Simulation summary

Compound  Symmetry  Case  Theory  Result  measured
Na₂SeO₄  Cmcm  ε_[010] = -1.5%, uniaxial  r2SCAN  volume 13.5 Å³ per atom  unstrained Na2SeO4 (Fddd): volume 13.94 Å³/atom (diffraction)
PbNiPt2O6  Cmmm  -  LAK  density of states within about 0.2 eV of the Fermi level 0.399 states/eV per atom  -
Ag2MoBr6  R-3  -  r²SCAN+rVV10  volume 27.0 Å³ per atom  -
EuCu₂Si₂  I4/mmm  4 GPa  PBEsol  magnetic moment 1.33 μB per atom  -
Ca₃PClBr₂  P4/mmm  in the unit cell of Ca₃AsClBr₂  DD-r²SCANH  calculated band gap 3.33 eV  -
Ca₄AuO₅  I4/m  -  r²SCAN+D3(BJ)  density of states within about 0.2 eV of the Fermi level 0.447 states/eV per atom  -
CaLa₂ZrO₆  R3̄  -  LMBJ  hole mass (harmonic mean over directions) 2.124 m_e  -
In₂Ga₂AlSb₅  I4̄m2  -  HSE06  lattice constant a 6.298 Å; lattice constant b 6.298 Å; lattice constant c 31.62 Å; density 5.322 g/cm³; mean distance to the nearest neighbour 2.707 Å  -
Ge2Te  C2/m  -  PBEsol  density of states within about 0.4 eV of the Fermi level 0.284 states/eV per atom  -
Pd₄ZnO₈  R3̄m  -  CHGNet 0.3.0 (machine-learned potential)  lowest optical phonon at the zone centre (negative if imaginary) -213.3 cm⁻¹  -
GeBi2Se2Te2  R-3m  at 2 GPa  HSE06  calculated band gap 0.00 eV  -
Hf₂RhPd₃  P4mm  -  PBEsol  formation energy -0.74 eV per atom  -
TaTiPt₁₀  Pmmm  -  SevenNet-0 (machine-learned potential)  volume 15.8 Å³ per atom  -
NbCr₃C₄  Pm3̄m  biaxial ε_∥ = -1%, (001) plane  PBEsol+DMFT  calculated band gap 0.00 eV  -
AuCu₂S₂  I4/mmm  in the unit cell of AuAg₂S₂  SOGGA  density of states within about 0.2 eV of the Fermi level 0.282 states/eV per atom  -
CdTe  P6422  -  vdW-DF2  elastic constant C44 13.04 GPa; Poisson's ratio (Hill average) 0.318; longitudinal speed of sound in a polycrystal 2.959 km/s; transverse speed of sound in a polycrystal 1.530 km/s; elastic Debye temperature 154.9 K  CdTe (cubic, F-43m): Debye temperature 162 K (300 K); CdTe (zincblende, F-43m): Poisson's ratio 0.41, longitudinal speed of sound 3.4 km/s (300 K), transverse speed of sound 1.7 km/s (300 K)